Computed values

We ran rev-vdW-DF2 on a two-dimensional structure of orthorhombic germanium monoselenide (3 layers thick) and found that its electron affinity is 3.82 eV. As measured, GeSe (Pnma) has an electron affinity of 4.27 eV (ionisation energy less the band gap).